Simulation summary

MgVI4 (magnesium vanadium iodide) (space group R-3m), uniaxial strain ε = +1.2% along [11-20] / PET-OMat-S+D3(BJ) (machine-learned potential) (remark: without LO-TO splitting) / top zone-centre optical mode 285 cm-1
ordered In0.2Ga0.8P (space group R3m), uniaxial strain ε = +1% along [0001] / SG4 / volume per atom 21.1 Å³ per atom
RhClI2 (space group C2/m) / PBEsol+DMFT / calculated band gap Eg 1.31 eV
Ni2AuCu (space group Cmmm) / r2SCAN / volume per atom 12.7 Å³ per atom
Ga2AlSb3 (gallium aluminum antimonide) (space group C222) / rSCAN (remark: doubtful: it includes the strain energy of another functional's geometry) / ΔHf -0.25 eV/atom
indium nitride / HSE06 / volume per atom 15.5 Å³ per atom; vs expt.: volume 15.39 Å³/atom (diffraction)
ZrNiSi4 (zirconium nickel silicide) (space group R-3m), constrained to the TiNiSi4 lattice / HSE06 / D(E) averaged from about 0.2 eV below to about 0.2 eV above EF 0.187 states/eV per atom
AcLaTl2Se2S2 (space group P2/m), [010]–[100] shear strain: +2.25% / r2SCAN / lowest Γ-point phonon frequency excluding acoustic modes (imaginary reported as negative) 18.36 cm-1 / average high-frequency dielectric constant 6.374 / long-wavelength refractive index n∞ averaged over polarisation directions 2.525
Ni5Al3 (space group Cmmm), -1% biaxial strain in the (100) plane / r²SCAN+rVV10 / volume per atom 11.2 Å³ per atom
Ba2SrNa intermetallic (space group Cmmm) / r2SCAN / volume per atom 57.8 Å³ per atom
Rb3K3Te2SSe3 (space group R3) / HSE06 / calculated band gap Eg 1.57 eV
Sn3GeS2Se6 (space group P3m1), (0001) in-plane biaxial strain of +1.6%, no out-of-plane cell relaxation / LDA / strain-induced change in total energy 5.649 meV/atom / average in-plane stress (σxx + σyy)/2 (tensile > 0) 2.342 GPa
cubic perovskite BaMoO3 / r2SCAN / volume per atom 13.2 Å³ per atom
beryllium sulfide (space group P-3m1), constrained to the BeSe lattice / HSE06+D3(BJ) / calculated band gap Eg 4.59 eV; vs expt.: unstrained BeS (F-43m): band gap 5.5 eV
aluminum niobate (space group Pnc2) / HSE06+BSE / ground-state direct-exciton binding energy 0.896 eV / optical gap (lowest bright exciton) 4.106 eV / n(589 nm) with excitonic effects 2.286
AgCuGa2O4 (silver copper gallium oxide) (space group P-6m2) / LDA / volume per atom 11.1 Å³ per atom